GW (G0W0@r2SCAN) predicts that In₈NP₇ (space group P-4m2, No. 115) has a calculated smallest direct gap of 0.531 eV.

SevenNet-l3i5 (machine-learned potential) gives SnGeSiO₆ (space group P312, No. 149) a formation energy of -1.93 eV/atom.

LDA predicts that MgZn₃S₃Se (space group Amm2, No. 38) has a volume of 20.4 Å³/atom.

r²SCAN predicts that SrSn₂Br₅Cl (space group Cm, No. 8) has a formation energy of -1.49 eV/atom.

rVV10 predicts that TaSe₂H (space group Cm, No. 8) has a calculated band gap of 1.55 eV.

PET-MAD-S 1.6 (machine-learned potential) gives GaB₂P₃ (space group P3m1, No. 156) a volume of 14.3 Å³/atom.

GGA-PBEsol predicts that 9R-BaSiO₃ (biaxial ε_∥ = -1.2%, (11-20) plane) (remark: without LO-TO splitting) has a highest zone-center phonon of 814 cm-1.

BEEF-vdW gives NbCu (space group P4/mmm, No. 123) a bulk modulus of 155 GPa.

r2SCAN+SOC gives SrPdAuSi₂ (space group I-4m2, No. 119) (uniaxial strain ∥ [110]: +1.2%) a volume of 19.1 Å³/atom.

optB86b-vdW predicts that K₂NaTa₃O₉ (space group P-3m1, No. 164) (remark: doubtful: it includes the strain energy of another functional's geometry) has a formation energy of -2.88 eV/atom.

GGA-PBEsol gives Sr2RuAgSi2 (space group P-4m2) a lowest optical phonon at the zone centre (negative if imaginary) of 97.20 cm⁻¹, a resistivity from phonons at 300 K (in the basal plane) of 32.41 μΩ cm, a resistivity from phonons at 300 K (along c) of 37.77 μΩ cm, an electron-phonon coupling constant λ of 0.277 and an electrons' mean free path at 300 K of 7.293 nm.

r²SCAN gives K₂Li₄LaAcAs₄ (space group C2/m, No. 12) a static dielectric constant of 18.2.

HSE gives Ge₄SnSSe₄ (space group R3m, No. 160) a volume of 23.8 Å³/atom.

r²SCAN predicts that Hf₃TaN₄ (space group Pmm2, No. 25) (uniaxial strain ∥ [100]: +1.5%) has an electron-phonon coupling constant λ of 0.554 and an electrons' mean free path at 300 K of 5.363 nm.

LDA predicts that Br₄I₃Cl (space group Imm2, No. 44) has a shear modulus (Hill average) of 8.29 GPa, a Young's modulus (Hill average) of 21.32 GPa, a highest zone-centre vibration of the computed cell of 216.2 cm⁻¹, an energy of mixing from BrCl and BrI in the Cmcm structure of -7.569 meV/atom and a Poisson's ratio (Hill average) of 0.285.

PET-OMat-S (machine-learned potential) gives GeSi₅ (space group I-4m2, No. 119) (uniaxial strain ∥ [110]: -3%) an energy relative to the unstrained cell of 6.485 meV/atom and a uniaxial stress, positive in tension of -3.261 GPa.

LDA predicts that AlSe (space group R-3m, No. 166) has a calculated smallest direct gap of 1.830 eV.

GGA-PBEsol predicts that CdHg₂MgSSe₃ (space group Pm, No. 6) (remark: doubtful: the gap is so narrow that the bands may be inverted) has an electron effective mass of 0.04 m_e.

SCAN+rVV10 gives TiW₂MoS₂Se₆ (space group Pmm2, No. 25) (remark: doubtful: it includes the strain energy of another functional's geometry) a formation energy of -0.76 eV/atom.

HSE06+D3 predicts that SbF3 (space group Ama2) (at 1.5 GPa) has a lowest optical phonon at the zone centre (negative if imaginary) of 73.91 cm⁻¹.

N12 predicts that MgCd₂Se₂Te (space group Imm2, No. 44) (lattice fixed to that of MgZn₂Se₂Te) has a calculated smallest direct gap of 1.439 eV.

r²SCAN gives AgZnAlSe₃ (space group P1, No. 1) a highest zone-centre vibration of the computed cell of 386.0 cm⁻¹.

SCAN predicts that Ga3AlP2Sb2 (space group P3m1) (+1% uniaxial strain along [11-20]) has a density of states within about 0.2 eV of the Fermi level of 0.031 states/eV per atom.

LDA predicts that α-WCl₆ (under 8 GPa) has a volume of 18.6 Å³/atom. In the lab, WCl6 (R-3) at ambient pressure shows a volume of 25.50 Å³/atom (diffraction).